First-principles data

According to DFT (r2SCAN), hexagonal Ru5Ir (P-62m, no. 189) has a volume of 13.6 Å³ per atom. At the PET-MAD-S 1.6 (machine-learned potential) level, monoclinic CsLiSnBr4Cl2 (C2, no. 5) (-3% (001) biaxial strain, out-of-plane dimension fixed) (remark: without LO-TO splitting) shows a top optical phonon of 309 cm⁻¹. According to hybrid DFT (HSE06), cubic MgGd3O (Pm-3m, no. 221) (remark: not the ground state; without LO-TO splitting) has a top optical phonon of 309 cm⁻¹. According to hybrid DFT (HSE06), In6PSb5 (Pmm2) has a calculated band gap of 0.16 eV. According to hybrid DFT (HSE06), half-Heusler ScPdSb has a calculated band gap of 0.48 eV. Experimentally, it has a band gap of 0.23 eV. At the DFT (r2SCAN) level, Na2CdSTe (Cm) shows a mean electronic relative permittivity of 5.300 and a long-wavelength refractive index (mean over directions) of 2.302. According to DFT-PBEsol, TiVC2 (R-3m) has a volume of 9.3 Å³ per atom. At the r²SCAN+D3(BJ)-ATM level, hexagonal CsLuO2 (P6_3/mmc, no. 194) shows a lowest optical phonon at the zone centre (negative if imaginary) of 35.31 cm⁻¹, a mean electronic relative permittivity of 3.945, a long-wavelength refractive index (mean over directions) of 1.986 and a birefringence (extraordinary less ordinary index) of -0.049.